1. WTc2Si(211) slab in Fm-3m: r²SCAN γ_surf 3.0 J m-2
2. Tm2NiSn6 in Cmmm: r2SCAN+rVV10 modulus of elasticity in shear 46.2 GPa, elastic modulus (E) 115 GPa
3. NaAcS2 in R-3m, (0001) surface: r2SCAN+rVV10 ionization energy 4.3 eV
4. YThCo4B4 in P4/mmm: r²SCAN modulus of elasticity in shear 114 GPa, elastic modulus (E) 278 GPa
5. Li4ScF7 in P-1: r²SCAN net magnetic moment μ 0.0 Bohr magnetons per atom
6. GdNi3Al9 in R32: r²SCAN computed energy gap 0.0 eV
7. Y2Co7B3 in P6/mmm, (10-12) surface: r²SCAN γ_surf 2.3 J m-2
8. YbMnO3 in Pnma: r2SCAN+U computed energy gap 0.0 eV; vs measured: YbMnO3 (P63cm): optical gap 1.35 eV (powder, absorption edge)
9. Ca5V3O12 in P212121: r2SCAN+U (remark: the magnetic order is undecided) site magnetic moment (max.) 0.70 μB, magnetization 0.00 T, ferromagnetic stabilization energy relative to the lowest competing magnetic order 0.0 meV per magnetic atom
10. rock-salt CaS in Fm-3m: r²SCAN ρ_calc 2.59 g/cc, formation energy ΔEcp relative to the most competing phases -399 meV per atom, cohesive energy per atom 4.98 eV atom⁻¹; vs measured: density 2.59 g/cm³ (cubic, 298 K), cohesive energy 228 kcal/mol (298 K)
11. Er3ScS6 in P21/m: HSE ρ_calc 5.70 g/cc, formation energy ΔEcp relative to the most competing phases 18 meV per atom
12. Ti5Rh(201) slab in Cmcm: r²SCAN γ_surf 2.0 J m-2
13. Zn2Sn2As3P in C2: r²SCAN modulus of elasticity in shear 38 GPa, elastic modulus (E) 94 GPa
14. KCu2NbS4 in Ama2, carriers: both: HSE06 with spin-orbit coupling where it matters, over all directions effective mass of electrons 2.32 m_e
15. Co2Al5 in P63/mmc: r²SCAN bulk modulus K 139 GPa
16. antifluorite Mg2Sn in Fm-3m: r²SCAN volume 26 Å³ per atom; vs measured: volume 25.73 Å³/atom (diffraction)